Computed values

compound; space group; system; functional; remark; result; experimental value
La2Pd2O5; P42/m; +1.5% shear strain between [001] and [110]; HLE17; -; computed minimum direct band gap 1.343 eV; -
In3GaSe2S2; Cm; at 1.5 GPa; r2SCAN+D3(BJ); -; lowest zone-centre optic mode frequency (negative when imaginary) 49.70 cm⁻¹; -
SnO2; I-4; -; HSE; -; volume 24.9 Å³/atom; SnO2 (P42/mnm): volume 11.97 Å³/atom (diffraction)
O3 Si1 Zn1; Amm2; -; MACE-MPA-0+D3(BJ) (machine-learned potential); without LO-TO splitting; highest phonon wavenumber at q = 0 (without LO–TO splitting) 960 cm⁻¹; -
B1 Cl2 Cs1 O3 Zn2; R32; -; GGA-PBEsol; without LO-TO splitting; highest phonon wavenumber at q = 0 (without LO–TO splitting) 1244 cm⁻¹; -
Bi1 Ge2 Sb1 Se5; Cm; -; PET-MAD-S 1.6 (machine-learned potential); without LO-TO splitting; highest phonon wavenumber at q = 0 (without LO–TO splitting) 204 cm⁻¹; -
SiB; R3m; -; HSE; -; "near-Fermi-level density of states (DOS, window half-width ≈ 0.2 eV) 0.193 states/eV per atom; mean carrier speed at the Fermi energy 14.28 10⁵ m/s"; -
ordered Mg₀.₂₅Zn₀.₇₅S; P3m1; -; PET-OMat-S (machine-learned potential); -; volume 20.9 Å³/atom; -
ordered Hg₀.₁₂₅Zn₀.₈₇₅Te; P3m1; -; Stillinger-Weber (force field); -; bulk elastic modulus 50 GPa; -
ordered Cs₁.₅Rb₀.₅CuAs₀.₅P₀.₅; Pm; -; GGA-PBEsol; -; bulk elastic modulus 20 GPa; -
Cd1 Mn1 S2; Pmm2; -; HSE; not the ground state; magnetic moment 1.25 μ_B/atom; -
Pd3 S2; R32; -; r²SCAN; -; E_f -0.30 eV per atom; -
Cu2ZnTiS2Se2; Fmm2; -; PET-OMat-S (machine-learned potential); without LO-TO splitting; highest phonon wavenumber at q = 0 (without LO–TO splitting) 383 cm⁻¹; -
Ag2 Ga2 Ge1 O6; C2/m; -; r²SCAN; -; "hole effective mass (harmonic mean over directions) 1.855 m₀; highest Γ-point phonon frequency of the simulation cell 672.1 cm⁻¹"; -
Br1 Cl5 Cs2 Pu1; Cm; -; GGA-PBEsol; -; bulk elastic modulus 12 GPa; -
H5NCl2; Imm2; -; vdW-DF3-opt1; without LO-TO splitting; highest phonon wavenumber at q = 0 (without LO–TO splitting) 3181 cm⁻¹; -
Rb2ZrClI2Br3; Fmm2; -; GGA-PBEsol; -; "hole effective mass (harmonic mean over directions) 0.808 m₀; highest Γ-point phonon frequency of the simulation cell 306.4 cm⁻¹"; -
Ag1 Cl3 Mg1; R3̄; biaxial ε_∥ = +1.5%, (0001) plane; PET-OMAD-S+D3(BJ) (machine-learned potential); -; volume 20.8 Å³/atom; -
Cl2 H1 K3; P3̄m1; in the Rb₃HCl₂ lattice; HSE; -; computed band gap 4.04 eV; -
Te; Pm3̄m; at p = 3 GPa; GGA-PBEsol; -; "near-Fermi-level density of states (DOS, window half-width ≈ 0.2 eV) 0.526 states/eV per atom; mean carrier speed at the Fermi energy 16.46 10⁵ m/s; direction-averaged Drude plasma frequency 11.27 eV; ρ_0λ averaged over transport directions 6.398 10⁻¹⁶ Ω m²"; -
Al2 O4 Sr1; Pnma; -; rigid-ion Morse (force field); -; lowest zone-centre optic mode frequency (negative when imaginary) -46.06 cm⁻¹; -
Ti4Ta4SiGe3; Amm2; -2.4% biaxial strain in the (100) plane; r²SCAN; -; "near-Fermi-level density of states (DOS, window half-width ≈ 0.4 eV) 0.541 states/eV per atom; strain energy per atom 24.75 meV/atom; average in-plane normal stress (+ tensile, − compressive) -10.18 GPa"; -
Ag3 Bi1 S4; I4̄2m; -; GGA-PBEsol; -; lowest zone-centre optic mode frequency (negative when imaginary) 42.25 cm⁻¹; -
Ag1 Si1 Zn5; P4/mmm; -; GGA-PBEsol; -; "lowest zone-centre optic mode frequency (negative when imaginary) 82.44 cm⁻¹; phonon-limited in-plane resistivity ρ_ab at 300 K 10.01 micro-ohm cm; 300 K lattice-scattering resistivity along c 12.25 micro-ohm cm; λ 0.418; electron mean free path (EMFP) at 300 K 11.80 nm"; -